{"compound": "Ti₆Co₁₆SiAs₆", "space_group": "Fm3̄m", "method": "DFT (PBE)", "volume [Å3/atom]": 12.3}
{"compound": "Li2O3", "space_group": "Pn-3m", "method": "DFT-LDA", "volume [Å3/atom]": 8.2}
{"compound": "antifluorite K₂PtCl₆", "space_group": "Fm3̄m", "method": "PET-MAD-S 1.6 (machine-learned potential)", "volume [Å3/atom]": 26.2, "measured": "volume 25.08 Å³/atom (22 K, diffraction)"}
{"compound": "ordered Cd₀.₅Hg₀.₅Se", "space_group": "Cm", "method": "MACE-MPA-0+D3(BJ) (machine-learned potential)", "volume [Å3/atom]": 29.3}
{"compound": "Ruddlesden-Popper Sr₂TiO₄", "system": "+1% uniaxial strain along [100]", "method": "PET-OMat-S (machine-learned potential)", "volume [Å3/atom]": 14.0, "measured": "unstrained Sr2TiO4 (I4/mmm): volume 13.58 Å³/atom (diffraction)"}
{"compound": "TiNbN₂", "space_group": "P2/m", "method": "r2SCAN meta-GGA", "volume [Å3/atom]": 10.1}
{"compound": "HfN", "space_group": "F-43m", "system": "+2.4% biaxial strain in the (001) plane", "method": "DFT (PBEsol)", "volume [Å3/atom]": 14.7, "measured": "unstrained HfN (Fm-3m): volume 11.53 Å³/atom (diffraction)"}
{"compound": "Ni2GeSi", "space_group": "Pmc21", "system": "-0.5% biaxial strain in the (100) plane", "method": "DFT (PBE)", "volume [Å3/atom]": 12.9}
{"compound": "Cd₂MgPb", "space_group": "P6₃/mmc", "method": "DFT (PBEsol)", "volume [Å3/atom]": 25.8}
{"compound": "MnP-type NiSi", "space_group": "Pnma", "method": "DFT (PBE)", "volume [Å3/atom]": 12.2, "measured": "volume 12.15 Å³/atom (diffraction)"}
{"compound": "HfSn3O8", "space_group": "Cm", "method": "DFT (PBEsol)", "volume [Å3/atom]": 14.2}
{"compound": "LaNi₂Si₃", "space_group": "P6/mmm", "method": "DFT (PBEsol)", "volume [Å3/atom]": 14.8}
{"compound": "VRh₃", "space_group": "Pm3̄m", "method": "MACE-MPA-0 (machine-learned potential)", "volume [Å3/atom]": 13.9, "measured": "volume 13.55 Å³/atom (diffraction)"}
{"compound": "ordered K₀.₅Li₀.₅TaO₃", "space_group": "Amm2", "method": "DFT (PBE)", "volume [Å3/atom]": 12.9}
{"compound": "ordered K₀.₅Na₁.₅Ga₃", "space_group": "I4mm", "system": "-3% biaxial strain in the (001) plane", "method": "DFT-LDA", "volume [Å3/atom]": 21.8}
{"compound": "NbMo₂", "space_group": "P3̄m1", "method": "r2SCAN meta-GGA", "volume [Å3/atom]": 16.3}
{"compound": "orthorhombic perovskite BaTiO₃", "system": "-0.8% uniaxial strain along [100]", "method": "rigid-ion Morse (force field)", "remark": "doubtful", "volume [Å3/atom]": 12.8, "measured": "unstrained BaTiO3 (Amm2): volume 12.87 Å³/atom (diffraction)"}
{"compound": "hcp Rh", "space_group": "P63/mmc", "system": "+2.4% uniaxial strain along [11-20]", "method": "DFT (PBEsol)", "volume [Å3/atom]": 13.8, "measured": "unstrained Rh (Fm-3m): volume 13.75 Å³/atom (diffraction)"}
{"compound": "Pt4Ge3", "space_group": "C2/m", "method": "DFT (PBE)", "volume [Å3/atom]": 17.6}
{"compound": "WMoSe4", "space_group": "P-6m2", "system": "+1.2% biaxial strain in the (0001) plane", "method": "PBE+D3(BJ)", "volume [Å3/atom]": 20.2}
{"compound": "orthorhombic La₂TiO₅", "system": "+1% biaxial strain in the (001) plane", "method": "DFT (PBEsol)", "volume [Å3/atom]": 15.3, "measured": "unstrained La2TiO5 (Pnma): volume 15.46 Å³/atom (293 K, diffraction)"}
{"compound": "rock salt SnSb", "space_group": "Fm3̄m", "method": "revTPSS", "volume [Å3/atom]": 28.3, "measured": "volume 28.79 Å³/atom (diffraction)"}
{"compound": "Ca₂GaPb", "space_group": "Amm2", "method": "PET-OMAD-S (machine-learned potential)", "volume [Å3/atom]": 28.2}
{"compound": "half-Heusler ScNiBi", "space_group": "F4̄3m", "system": "-1.6% biaxial strain in the (001) plane", "method": "DFT (PBE)", "volume [Å3/atom]": 19.9}
{"compound": "Mn₃Sb₄O₆F₆", "space_group": "I4̄3m", "method": "PBE+U", "volume [Å3/atom]": 16.4}
{"compound": "HfTa4C5", "space_group": "C2/m", "method": "DFT (PBEsol)", "volume [Å3/atom]": 11.2}
{"compound": "ordered In₀.₅Ga₀.₅As", "space_group": "R3m", "system": "-1.5% biaxial strain in the (0001) plane", "method": "PET-OMAD-S+D3(BJ) (machine-learned potential)", "volume [Å3/atom]": 24.2}
{"compound": "Ca₂SnZrO₆", "space_group": "Fm3̄m", "system": "at 20 GPa", "method": "PET-MAD-S 1.6+D3(BJ) (machine-learned potential)", "volume [Å3/atom]": 12.1}
{"compound": "Hf₂VC₃", "space_group": "P2/m", "method": "DFT (PBEsol)", "volume [Å3/atom]": 11.2}
{"compound": "PbSi5", "space_group": "P2/m", "method": "PET-OMAD-S (machine-learned potential)", "volume [Å3/atom]": 22.6}
{"compound": "gamma-CuTi-type TiAg", "method": "DFT-LDA", "volume [Å3/atom]": 16.1, "measured": "TiAg (P4/mmm): volume 17.17 Å³/atom (diffraction)"}
{"compound": "ZrTi2VSi4", "space_group": "Pmmm", "system": "at 5 GPa", "method": "DFT (PBEsol)", "volume [Å3/atom]": 14.2}